Simulation summary

compound; space group; system; functional; remark; result; experimental value
tetragonal BaCrSb2; I4/mmm, #139; -; SCAN; "not the ground state; doubtful: it includes the strain energy of another functional's geometry"; formation energy from the elements -0.6 eV atom⁻¹; -
AlB2-type magnesium diboride; -; -; MACE-MPA-0 (machine-learned potential); -; volume per atom 9 A^3/atom; volume = 9.68 Å³/atom (diffraction)
rhombohedral CdZnSn2O6; R3, #146; (10-10) biaxial strain, ε = -0.75%; PBE; -; theoretical lowest direct bandgap 1.328 eV; -
PtMn; P4/mmm; at 10 GPa, started as P4/mmm; PBE; -; theoretical band-gap energy 0.0 eV; PtMn (P4/mmm) at ambient pressure: band gap = 0 eV (metallic, no gap)